Calculated properties

| crystal | space group | method | result | experimental value |
|---|---|---|---|---|
| La3Pd4Ag4 | Immm | HSE06 | volume per atom 22.3 Å3/atom | - |
| SrC2-II | - | PBEsol | ρ 3.312 g/cm³; avg. NN distance rNN 1.749 Å; unit-cell edge length a 6.953 Å; unit-cell edge length b 4.372 Å; lattice parameter c 7.728 Å; conventional unit-cell parameter β 107.7 deg | a = 7.045, b = 4.468, c = 7.684 Å (powder X-ray diffraction, on the paper's own axes); SrC2 (I4/mmm): density 3.19 g/cm³ (pycnometry) |